DFT results

Experiment gives Ta2O5 (Amm2) a band gap of 4.0 eV (powder, diffuse reflectance). Calculations on tantalum pentoxide (Ta₂O₅) (P1̄, #2) with M06 yield a calculated minimum direct band gap of 6.100 eV.